Calculated properties

Formula & Space group & Case & Functional & Remark & Result & experimental value \\
\hline
γ-nickel & - & - & DFT-r2SCAN & - & elastic constant C12 174.6 GPa; elastic constant C44 145.0 GPa; largest spin moment on one atom 0.738 μB; Poisson's ratio (Hill average) 0.291; longitudinal speed of sound in a polycrystal 6.256 km/s; transverse speed of sound in a polycrystal 3.398 km/s & C12 147.3 GPa (fcc), C44 124.2 GPa (single crystal, 298 K), ordered moment 0.6 μB (for Ni, reduced to saturation at 0 K), Poisson's ratio 0.31 (fcc), longitudinal speed of sound 5814 m/s, or 5.814 km/s (polycrystal, hard), transverse speed of sound 3105 m/s (fcc, polycrystal) \\
Pt3Al7 & Im-3m & - & DFT-PBEsol & doubtful: it includes the strain energy of another functional's geometry & formation energy -0.7 eV per atom & - \\
hexagonal close-packed osmium & - & +0.75% biaxial strain in the (0001) plane & DFT-PBEsol & without LO-TO splitting & highest zone-center phonon frequency 223 cm⁻¹ & - \\
Fe2RuNi & R-3m & on the lattice of Fe2CoNi & DFT-PBEsol & doubtful & density of states within about 0.2 eV of the Fermi level 1.354 states/eV per atom; spin polarisation near the Fermi level 4.15 % & - \\
Co2Pd3Si10 & I4/mmm & - & revTPSS & doubtful: it includes the strain energy of another functional's geometry & formation energy -0.4 eV per atom & - \\
delafossite CuRhO2 & R-3m & +3% biaxial strain in the (0001) plane, other dimensions held & DFT-PBEsol & doubtful & static dielectric constant 14 & - \\
ordered Ge0.25Si0.75O2 & C2 & - & HSE06@PBE & - & theoretical band gap 6.8 eV & - \\
kalsilite KAlSiO4 & P31c & - & DFT (LDA) & - & hole mass (harmonic mean over directions) 1.862 m_e & - \\
NiCu & P-3m1 & on the lattice of NiPt & DFT-PBEsol & - & theoretical band gap 0.0 eV & - \\
In2NiF4 & I4/mmm & - & DFT-r2SCAN & not the ground state & volume 17 Å³ per atom & - \\
GaAl11 & Amm2 & +2.25% shear strain between [010] and [001] & DFT-PBEsol & - & mean distance to the nearest neighbour 2.797 Å; shortest distance from Al to its first shell of neighbours 2.793 Å; longest distance from Al to its first shell of neighbours 2.882 Å & - \\
LiAuI4 & P21/c & +1.5% biaxial strain in the (001) plane & LAK & - & mean electron effective mass 0.84 electron masses & - \\